DFT results

At the r2SCAN meta-GGA level, Re₂HfO₉ [P4̄m2, no. 115] shows a mean atomic volume of 17 Å3/atom.

According to r2SCAN+rVV10, RbAlMo2O8 [P-3m1] has a mean atomic volume of 16 Å3/atom.

According to r2SCAN+D4, Nb2SeSCl2 [P3m1] has a mean atomic volume of 20 Å3/atom.

At the DFT (PBEsol) level, Al₂Pd [Fm3̄m, no. 225] shows a mean atomic volume of 17 Å3/atom.

At the r2SCAN meta-GGA level, double perovskite NbScBa₂O₆ shows a mean atomic volume of 14 Å3/atom.

At the DFT (PBEsol) level, OsTi₃Na₄O₁₂ [Pc, no. 7] shows a mean atomic volume of 11 Å3/atom.

According to r2SCAN meta-GGA, LuMg2S3 [C2/m] has a mean atomic volume of 18 Å3/atom.

According to optB86b-vdW, YInTe3 [R3m] has a mean atomic volume of 36 Å3/atom.

At the r2SCAN meta-GGA level, Pt₂KS₃ [R3̄m, no. 166] shows a mean atomic volume of 23 Å3/atom. In experiments on it, the volume is 22.63 Å³/atom (diffraction).

According to r2SCAN+U, ULi₃O₄ [I4/mmm, no. 139] has a mean atomic volume of 10 Å3/atom.

According to DFT (PBE), ordered NbSe₁.₅S₁.₅ [Pm, no. 6] has a mean atomic volume of 22 Å3/atom.

According to r2SCAN meta-GGA, ScReSi [P-62m] has a mean atomic volume of 16 Å3/atom.

At the r2SCAN meta-GGA level, VLiSe₂ [P6₃/mmc, no. 194] shows a mean atomic volume of 18 Å3/atom.

According to r2SCAN meta-GGA, B2 YAu [Pm-3m] has a mean atomic volume of 23 Å3/atom. When YAu (Pm-3m) is measured, the volume is 22.54 Å³/atom (diffraction).

According to r2SCAN meta-GGA, Cu3S8 [R-3] has a mean atomic volume of 17 Å3/atom.

According to r2SCAN+rVV10, Cs₂Te₃ [Immm, no. 71] has a mean atomic volume of 43 Å3/atom.

According to r2SCAN meta-GGA, Ag₂Mg₄Li₂Si₃ [Immm, no. 71] has a mean atomic volume of 18 Å3/atom.

According to DFT (PBEsol), KLiCo2O4 [R-3m] has a mean atomic volume of 9 Å3/atom.

According to DFT (PBE), Al₅VHfSi [Pmm2, no. 25] has a mean atomic volume of 16 Å3/atom.

At the r2SCAN+rVV10 level, Na2PtTe2 [Immm] shows a mean atomic volume of 27 Å3/atom.

According to r2SCAN meta-GGA, GaNbGe [Cmcm, no. 63] has a mean atomic volume of 16 Å3/atom.

According to r2SCAN+rVV10, AlSI [Pca21] has a mean atomic volume of 31 Å3/atom.

At the r2SCAN+rVV10 level, Tl₅S₂I [P4/mbm, no. 127] shows a mean atomic volume of 32 Å3/atom.

According to r2SCAN+rVV10, BiTlNa₂ [Fm3̄m, no. 225] has a mean atomic volume of 27 Å3/atom.